At the MEAM (force field) level, 4H-SiC ((0001)-plane biaxial strain: +1.5%) shows a volume per atom of 10.6 Å³/atom. Measurements on unstrained SiC (24-layer polytype, R3m) find a volume of 10.37 Å³/atom (diffraction).
At the DFT-PBE level, cubic perovskite BaRuO3 (space group Pm-3m) (remark: doubtful) shows a volume per atom of 13.2 Å³/atom. Experiment gives BaRuO3 (R-3m) a volume of 13.78 Å³/atom (diffraction).
According to rev-vdW-DF2, 1T-TiSe2 (space group P-3m1) (-1% biaxial strain in the (0001) plane) has a volume per atom of 21.1 Å³/atom. When unstrained TiSe2 (P-3m1) is measured, the volume is 21.60 Å³/atom (diffraction).
According to DFT (LDA), ZrW₂ (space group Fd3̄m, no. 227) (+2.4% axial strain in the [111] direction) has a volume per atom of 17.9 Å³/atom. Experimentally, unstrained ZrW2 (Fd-3m) has a volume of 18.40 Å³/atom (diffraction).
According to DFT-PBE, CdSnH₃F₃ (space group Pmmm, no. 47) has a volume per atom of 17.7 Å³/atom.
At the DFT-PBEsol level, ordered YSc₀.₅Ga₀.₅N₂ (space group R3̄m, no. 166) shows a volume per atom of 12.3 Å³/atom.
According to PET-MAD-S 1.6 (machine-learned potential), ordered AgCl₀.₅Br₀.₅ (space group R3̄m, no. 166) has a volume per atom of 22.8 Å³/atom.
According to PET-OMAD-S (machine-learned potential), MgZnO2 (space group P3m1) (-1.5% biaxial strain in the (0001) plane) has a volume per atom of 11.7 Å³/atom.
According to DFT-PBE, AuCuAl₄ (space group Cccm, no. 66) has a volume per atom of 16.4 Å³/atom.
At the rVV10 level, CoCl₂ (space group P3̄m1, no. 164) shows a volume per atom of 20.7 Å³/atom. Measurements on CoCl2 (R-3m) find a volume of 21.09 Å³/atom (diffraction).
At the SevenNet-0+D3(BJ) (machine-learned potential) level, ilmenite-type KSbO₃ shows a volume per atom of 15.6 Å³/atom. In the lab, KSbO3 (R-3) shows a volume of 15.11 Å³/atom (diffraction).
At the vdW-DF-C09 level, Fe₂RhCo (space group P4/mmm, no. 123) shows a volume per atom of 12.0 Å³/atom.
At the DFT-PBEsol level, Sr₂FeNbO₆ (space group P4/mmm, no. 123) shows a volume per atom of 12.2 Å³/atom.
According to DFT (LDA), Heusler Cu₂NiSn has a volume per atom of 13.0 Å³/atom. When it is measured, the volume is 13.26 Å³/atom (diffraction).
At the PBE+D3(BJ) level, CuSe (space group P6₃/mmc, no. 194) (relaxed from the NiAs structure type) shows a volume per atom of 16.5 Å³/atom.
At the PET-OMAD-S (machine-learned potential) level, InAlAsN (space group Pmm2, no. 25) ((001)-plane biaxial strain: +1.5%) (remark: doubtful: it relaxed to a cell whose proportions differ from the given one's by over 8%) shows a volume per atom of 18.4 Å³/atom.